{"compound": "tetragonal Bi4SnSc5", "space_group": "No. 87", "method": "r2SCAN meta-GGA", "a-axis lattice constant [angstrom]": 9.470, "lattice parameter c [angstrom]": 5.988, "density ρ [g cm⁻³]": 7.295, "mean nearest-neighbour (NN) spacing [angstrom]": 2.969, "min. internuclear distance [angstrom]": 2.943}
{"compound": "Hf2PdNi9", "space_group": "P4/mmm", "method": "r2SCAN meta-GGA", "a-axis lattice constant [angstrom]": 3.668, "lattice parameter c [angstrom]": 10.99}
{"compound": "orthorhombic SnCa2O4", "space_group": "No. 55", "system": "vanadium at the Ca position, 1 in 8", "method": "HSE06 hybrid DFT", "a-axis lattice constant [angstrom]": 5.729, "b-axis lattice constant [angstrom]": 9.736, "lattice parameter c [angstrom]": 3.235, "⟨d⟩ from the doped site to its 7 NNs [angstrom]": 2.358, "ΔV_atom/V_atom [%]": -0.952}
{"compound": "EuIrAl4Si2", "space_group": "P4/mmm", "system": "Ni substituting for Ir, 1 in 4", "method": "DFT (PBEsol)", "a-axis lattice constant [angstrom]": 4.154, "lattice parameter c [angstrom]": 8.134, "⟨d⟩ from the doped site to its 8 NNs [angstrom]": 2.444, "ΔV_atom/V_atom [%]": -1.270}
{"compound": "Ge2Bi2Se5", "system": "Br substituting for Se (next to 3 Bi) in a sheet, 20% Br", "method": "r2SCAN meta-GGA", "a-axis lattice constant [angstrom]": 4.203, "distance between the outermost atomic planes [angstrom]": 13.28, "⟨d⟩ from the doped site to its 3 NNs [angstrom]": 3.050, "areal strain based on area per atom [%]": 6.361}
{"compound": "monoclinic SnSe", "space_group": "No. 11", "method": "r2SCAN+rVV10", "a-axis lattice constant [angstrom]": 4.416, "b-axis lattice constant [angstrom]": 4.165, "lattice parameter c [angstrom]": 6.165, "density ρ [g cm⁻³]": 6.118, "mean nearest-neighbour (NN) spacing [angstrom]": 2.754, "∠(a, c) of the conventional cell [degrees]": 108.8, "experimental value": "SnSe (Pnma): density = 6.2 g/cm³"}
{"compound": "Hf2Ir2Co2InGa", "space_group": "P-4m2", "method": "r2SCAN meta-GGA", "a-axis lattice constant [angstrom]": 4.441, "lattice parameter c [angstrom]": 6.311}
{"compound": "rhombohedral Cu3K2RbAs2", "space_group": "No. 166", "system": "P at the As position (P_As), 1 in 8", "method": "r2SCAN meta-GGA", "a-axis lattice constant [angstrom]": 5.779, "lattice parameter c [angstrom]": 20.64, "⟨d⟩ from the doped site to its 3 NNs [angstrom]": 2.233, "ΔV_atom/V_atom [%]": -0.662}
{"compound": "clinopyroxene MgGeO3", "space_group": "No. 15", "system": "Zn at the Mg position (Zn_Mg) (site 1 of 2), 1 in 8", "method": "HSE06 hybrid DFT", "a-axis lattice constant [angstrom]": 9.637, "b-axis lattice constant [angstrom]": 8.970, "lattice parameter c [angstrom]": 5.169, "⟨d⟩ from the doped site to its 6 NNs [angstrom]": 2.112, "ΔV_atom/V_atom [%]": 0.311}
{"compound": "orthorhombic RhSr2BaO5", "space_group": "No. 71", "system": "In at the Rh position (In_Rh), 1 in 4", "method": "r2SCAN meta-GGA", "a-axis lattice constant [angstrom]": 3.910, "b-axis lattice constant [angstrom]": 6.007, "lattice parameter c [angstrom]": 11.85, "⟨d⟩ from the doped site to its 6 NNs [angstrom]": 2.135, "ΔV_atom/V_atom [%]": 2.438}
{"compound": "monoclinic Zn2Hg14AsTe15", "space_group": "No. 8", "method": "r2SCAN meta-GGA", "a-axis lattice constant [angstrom]": 15.83, "b-axis lattice constant [angstrom]": 9.146, "lattice parameter c [angstrom]": 15.93}
{"compound": "monoclinic ZnCu2GeSTe3", "space_group": "No. 8", "system": "Hg at the Zn position (Hg_Zn), 1 in 4", "method": "r2SCAN meta-GGA", "a-axis lattice constant [angstrom]": 8.292, "b-axis lattice constant [angstrom]": 8.358, "lattice parameter c [angstrom]": 7.102, "⟨d⟩ from the doped site to its 4 NNs [angstrom]": 2.758, "ΔV_atom/V_atom [%]": 1.516}
{"compound": "CdAs4", "space_group": "P21/c", "system": "Pb substituting for As (4-fold site), 1 in 24", "method": "r2SCAN meta-GGA", "a-axis lattice constant [angstrom]": 5.521, "b-axis lattice constant [angstrom]": 5.597, "lattice parameter c [angstrom]": 8.162, "⟨d⟩ from the doped site to its 4 NNs [angstrom]": 2.853, "ΔV_atom/V_atom [%]": 1.909}
{"compound": "tetragonal UAsS", "space_group": "No. 129", "method": "DFT (PBEsol)", "a-axis lattice constant [angstrom]": 3.800, "lattice parameter c [angstrom]": 7.932, "experimental value": "a = 3.877, c = 8.162 Å (X-ray powder diffraction)"}
{"compound": "Hf2TiTe6", "space_group": "R-3", "method": "r2SCAN+D3(BJ)", "a-axis lattice constant [angstrom]": 6.772, "lattice parameter c [angstrom]": 20.12}
{"compound": "BaSrSn2Se4", "space_group": "P2/m", "system": "Ge substituting for Sn (site 1 of 2), 1 in 8", "method": "DFT (PBEsol)", "a-axis lattice constant [angstrom]": 7.620, "b-axis lattice constant [angstrom]": 4.385, "lattice parameter c [angstrom]": 7.555, "⟨d⟩ from the doped site to its 6 NNs [angstrom]": 3.083, "ΔV_atom/V_atom [%]": 0.147}
{"compound": "tetragonal CuBi2O4", "space_group": "No. 139", "system": "Al at the Cu position (Al_Cu), 1 in 5", "method": "r2SCAN meta-GGA", "a-axis lattice constant [angstrom]": 3.934, "lattice parameter c [angstrom]": 12.43, "⟨d⟩ from the doped site to its 4 NNs [angstrom]": 1.839, "ΔV_atom/V_atom [%]": 0.262}
{"compound": "Zr5Ti3N8", "space_group": "P4/mmm", "system": "W substituting for Zr (site 1 of 3), 10% W", "method": "r2SCAN meta-GGA", "a-axis lattice constant [angstrom]": 3.156, "lattice parameter c [angstrom]": 17.77, "⟨d⟩ from the doped site to its 6 NNs [angstrom]": 2.236, "ΔV_atom/V_atom [%]": -1.337}
{"compound": "TlSe-type InGaTe2", "space_group": "I4/mcm", "system": "Pd substituting for In, 6.25% Pd", "method": "r2SCAN meta-GGA", "a-axis lattice constant [angstrom]": 8.459, "lattice parameter c [angstrom]": 6.783, "⟨d⟩ from the doped site to its 10 NNs [angstrom]": 3.369, "ΔV_atom/V_atom [%]": -1.922}
{"compound": "tetragonal Ni2Nb", "space_group": "No. 139", "method": "r2SCAN meta-GGA", "a-axis lattice constant [angstrom]": 3.159, "lattice parameter c [angstrom]": 7.813}
{"compound": "trigonal MoTiW2Te8", "space_group": "No. 156", "system": "Ta at the W position (Ta_W) (site 1 of 2), 1 in 6", "method": "r2SCAN+rVV10", "a-axis lattice constant [angstrom]": 3.600, "lattice parameter c [angstrom]": 28.14, "⟨d⟩ from the doped site to its 6 NNs [angstrom]": 2.772, "ΔV_atom/V_atom [%]": 0.291}
{"compound": "Ti3Pt2PdZn2Al", "space_group": "Amm2", "method": "r2SCAN meta-GGA", "a-axis lattice constant [angstrom]": 2.823, "b-axis lattice constant [angstrom]": 12.89, "lattice parameter c [angstrom]": 7.419, "density ρ [g cm⁻³]": 9.813, "mean nearest-neighbour (NN) spacing [angstrom]": 2.639, "min. internuclear distance [angstrom]": 2.552}
{"compound": "rhombohedral Al3ZnSc2", "space_group": "No. 166", "method": "r2SCAN meta-GGA", "a-axis lattice constant [angstrom]": 5.346, "lattice parameter c [angstrom]": 12.79, "density ρ [g cm⁻³]": 3.719, "mean nearest-neighbour (NN) spacing [angstrom]": 2.781, "average bond length from Sc to its 16 closest atoms [angstrom]": 3.144}
{"compound": "monoclinic ordered Zr0.5Ti0.5Se2", "space_group": "No. 10", "method": "r2SCAN+D3(BJ)", "a-axis lattice constant [angstrom]": 6.088, "b-axis lattice constant [angstrom]": 3.670, "lattice parameter c [angstrom]": 6.359, "∠(a, c) of the conventional cell [degrees]": 90.05}
{"compound": "tetragonal Sn3Pd4Sr2As", "space_group": "No. 115", "method": "r2SCAN meta-GGA", "a-axis lattice constant [angstrom]": 4.658, "lattice parameter c [angstrom]": 10.45}
{"compound": "Y2NCl3", "space_group": "Pbcn", "system": "Br substituting for Cl (3-fold site), 1 in 12", "method": "HSE06 hybrid DFT", "a-axis lattice constant [angstrom]": 12.91, "b-axis lattice constant [angstrom]": 6.715, "lattice parameter c [angstrom]": 6.111, "⟨d⟩ from the doped site to its 3 NNs [angstrom]": 2.922, "ΔV_atom/V_atom [%]": 0.978}
{"compound": "Ta3Cr", "space_group": "P4/mmm", "method": "DFT (PBEsol)", "a-axis lattice constant [angstrom]": 3.145, "lattice parameter c [angstrom]": 6.487, "density ρ [g cm⁻³]": 15.39, "mean nearest-neighbour (NN) spacing [angstrom]": 2.717, "average bond length from Ta to its 8 closest atoms [angstrom]": 2.780}
{"compound": "monoclinic Bi5Sn2Ba4", "space_group": "No. 10", "method": "r2SCAN meta-GGA", "a-axis lattice constant [angstrom]": 8.274, "b-axis lattice constant [angstrom]": 5.158, "lattice parameter c [angstrom]": 9.914, "density ρ [g cm⁻³]": 7.221, "mean nearest-neighbour (NN) spacing [angstrom]": 3.261, "∠(a, c) of the conventional cell [degrees]": 95.37}
{"compound": "MnS", "space_group": "Cmc21", "system": "Cl substituting for S, 1 in 16", "method": "DFT (PBEsol)", "a-axis lattice constant [angstrom]": 3.831, "b-axis lattice constant [angstrom]": 6.396, "lattice parameter c [angstrom]": 6.311, "⟨d⟩ from the doped site to its 4 NNs [angstrom]": 2.525, "ΔV_atom/V_atom [%]": 0.110}
{"compound": "hexagonal Cu2ScMg", "space_group": "No. 194", "method": "r2SCAN meta-GGA", "a-axis lattice constant [angstrom]": 4.404, "lattice parameter c [angstrom]": 7.879, "density ρ [g cm⁻³]": 4.927, "mean nearest-neighbour (NN) spacing [angstrom]": 2.586, "min. internuclear distance [angstrom]": 2.508}
{"compound": "wolframite-type MoMgO4", "system": "Si at the Mg position (Si_Mg), 12.5% Si", "method": "HSE06 hybrid DFT", "a-axis lattice constant [angstrom]": 4.625, "b-axis lattice constant [angstrom]": 5.609, "lattice parameter c [angstrom]": 4.894, "⟨d⟩ from the doped site to its 6 NNs [angstrom]": 1.826, "ΔV_atom/V_atom [%]": -2.495}
{"compound": "tetragonal Ni9VSc2", "space_group": "No. 123", "system": "Cr at the vanadium position (Cr_V), 1 in 4", "method": "r2SCAN meta-GGA", "a-axis lattice constant [angstrom]": 3.614, "lattice parameter c [angstrom]": 10.85, "⟨d⟩ from the doped site to its 12 NNs [angstrom]": 2.465, "ΔV_atom/V_atom [%]": -0.181}